| Compound | Space group | System | Method | Remark | Result | expt. |
|---|---|---|---|---|---|---|
| CoScAc2O6 | Fm-3m, #225 | - | r2SCAN+U | - | ρ 8.72 g/cm^3; signed distance to the hull of all other phases (positive above) -8 meV per atom | - |
| CuNbO3 | C2/m, #12 | - | DFT (r2SCAN) | - | ρ 4.71 g/cm^3; signed distance to the hull of all other phases (positive above) 47 meV per atom; atomisation energy per atom 5.90 eV atom⁻¹ | - |
| CsRbNb2O6 | P-1, #2 | - | DFT (r2SCAN) | - | E_f -2.71 eV atom⁻¹ | - |
| MgPb5 | P-6m2 | - | DFT (r2SCAN) | - | magnetic moment 0.00 μB/atom | - |
| LaAc3Fe4O12 | P42/nmc | - | r2SCAN+U | - | magnetic moment 0.00 μB/atom | - |
| GdBrCl | R3m | - | r2SCAN+rVV10 | the magnetic order is undecided | largest site-resolved magnetic moment 7.30 μB; saturation magnetization 1.12 T; E(lowest non-FM order) − E(FM) 0.5 meV per magnetic atom | - |
| Bi2CoFeO6 | P4mm, #99 | - | DFT (r2SCAN) | - | cell volume per atom 13.1 Å^3/atom | - |
| Fe3O2F5 | Cc | - | r2SCAN+U | - | largest site-resolved magnetic moment 3.99 μB; saturation magnetization 0.00 T; E(lowest non-FM order) − E(FM) -180 meV per magnetic atom | - |
| GeBr2 | P-3m1, #164 | - | r2SCAN+rVV10 | - | calculated VBM–CBM gap 2.41 eV | - |
| Ti6Ni16Si7 G-phase | - | - | DFT (r2SCAN) | - | cell volume per atom 11.7 Å^3/atom | - |
| LuPdTl | P-62m | - | DFT (r2SCAN) | - | ρ 12.72 g/cm^3; signed distance to the hull of all other phases (positive above) 10 meV per atom; atomisation energy per atom 4.17 eV atom⁻¹; Fermi-level density of states 0.69 per eV per atom | - |
| K2NaCuH6 | I4/mmm, #139 | - | hybrid DFT (HSE06) | - | calculated smallest direct gap 2.43 eV | - |
| KGa2 | Imma, #74 | - | DFT (r2SCAN) | - | cell volume per atom 24.3 Å^3/atom | - |
| Rb2PtC2 | P-3m1, #164 | - | DFT (r2SCAN) | - | ρ 4.93 g/cm^3; signed distance to the hull of all other phases (positive above) -66 meV per atom; atomisation energy per atom 4.64 eV atom⁻¹ | - |
| CrTiO4 | I41md | - | r2SCAN+U | - | ρ 4.55 g/cm^3; Fermi-level density of states 0.037 per eV per atom | - |
| Cd2Mn3Te5 | R3m | - | r2SCAN+rVV10 | the magnetic order is undecided | magnetic moment 0.00 μB/atom | - |
| Mn2SnSe3S | Amm2 | - | DFT (r2SCAN) | - | E_f -0.73 eV atom⁻¹ | - |
| CuTeSeBr | P212121, #19 | - | r2SCAN+rVV10 | - | E_f -0.24 eV atom⁻¹ | - |
| FeVF6 | R-3, #148 | - | r2SCAN+U | - | cell volume per atom 12.5 Å^3/atom | - |
| LiFeAs | P-62m, #189 | - | DFT (r2SCAN) | - | ρ 5.01 g/cm^3; atomisation energy per atom 3.44 eV atom⁻¹; Fermi-level density of states 0.316 per eV per atom | - |
| NaTlSn2 | I4/mmm | - | DFT (r2SCAN) | - | ρ 7.17 g/cm^3; signed distance to the hull of all other phases (positive above) 71 meV per atom; atomisation energy per atom 2.49 eV atom⁻¹; Fermi-level density of states 0.40 per eV per atom | - |
| Cu2ZnSiS4 | Pc, #7 | - | DFT (r2SCAN) | - | modulus of rigidity (G) 39 GPa; tensile modulus 101 GPa | - |
| AlAsO4 | Cmmm | - | DFT (r2SCAN) | - | magnetic moment 0.00 μB/atom | - |
| Co2O(PO4) | Imma | - | r2SCAN+U | - | magnetic moment 0.62 μB/atom | - |
| BaCaMn2O6 | P-62c, #190 | - | DFT (r2SCAN) | - | ρ 5.37 g/cm^3; signed distance to the hull of all other phases (positive above) 49 meV per atom; atomisation energy per atom 5.34 eV atom⁻¹ | - |
| EuIrIn4 | Cmcm, #63 | - | DFT (r2SCAN) | - | cell volume per atom 23.7 Å^3/atom | volume 23.69 Å³/atom (293 K, diffraction) |
| TlTaSe3 | P63mc, #186 | - | r2SCAN+rVV10 | - | magnetic moment 0.00 μB/atom | - |
| CaEu2SnS4 | Cmmm | - | DFT (r2SCAN) | - | magnetic moment 0.00 μB/atom | - |
| OH2I2 | P21, #4 | no spin | r2SCAN+D4 | - | cell volume per atom 25.0 Å^3/atom | - |
| MgFe(OH)4 | P-3m1, #164 | - | r2SCAN+rVV10 | - | largest site-resolved magnetic moment 3.44 μB; saturation magnetization 0.00 T | - |
| CuCoO2 | C2/m, #12 | - | r2SCAN+U | - | calculated VBM–CBM gap 0.85 eV | - |
| CaCu5-type YCo5 | - | - | PBEsol+DMFT at 600 K with a fixed double counting | - | magnetic-ion share of the DMFT DOS at the gap edge where that share is smaller (0 if gapless or if a wide band sets the gap) 0.0 %; DMFT average long-lived local moment per Co atom 0.7 μB | - |